potassium chloride, 2 GPa
functional: PET-OMAD-S (machine-learned potential)
volume per atom: 27.8 A^3/atom
measured: KCl (Fm-3m) at ambient pressure: volume 30.94 Å³/atom (diffraction)

B3 zinc oxide, -1.2% uniaxial deformation along [110]
functional: DFT-LDA
volume per atom: 11.5 A^3/atom
measured: unstrained ZnO (P63mc): volume 11.90 Å³/atom (293 K, diffraction)

TiRuAl2 [F-43m]
functional: r²SCAN
volume per atom: 14.3 A^3/atom

B1 lanthanum arsenide
functional: SCAN
volume per atom: 29.6 A^3/atom
measured: volume 28.72 Å³/atom (diffraction)

TiCoBi [F-43m]
functional: PET-OMat-S+D3(BJ) (machine-learned potential)
volume per atom: 17.6 A^3/atom

LaRh2B2C [I4/mmm]
functional: r²SCAN
volume per atom: 13.0 A^3/atom

ilmenite magnesium titanate
functional: PET-OMAD-S (machine-learned potential)
volume per atom: 10.2 A^3/atom
measured: volume 10.26 Å³/atom (diffraction)

B2 AgCd
functional: r²SCAN
volume per atom: 18.7 A^3/atom
measured: volume 18.46 Å³/atom (diffraction)

2H-tin disulfide [P-3m1], -1.6% equibiaxial strain in (0001)
functional: MACE-MPA-0+D3(BJ) (machine-learned potential)
volume per atom: 21.7 A^3/atom

sphalerite (zinc sulfide), +3% uniaxial deformation along [001]
functional: PET-OMat-S (machine-learned potential)
volume per atom: 20.4 A^3/atom
measured: unstrained ZnS (F-43m): volume 19.78 Å³/atom (diffraction)

antifluorite lithium selenide [Fm-3m], 4 GPa
functional: PET-OMat-S+D3(BJ) (machine-learned potential)
volume per atom: 15.3 A^3/atom
measured: Li2Se (Fm-3m) at ambient pressure: volume 18.05 Å³/atom (diffraction)

MgZn2O3 [I-4m2]
functional: GGA-PBEsol
volume per atom: 11.8 A^3/atom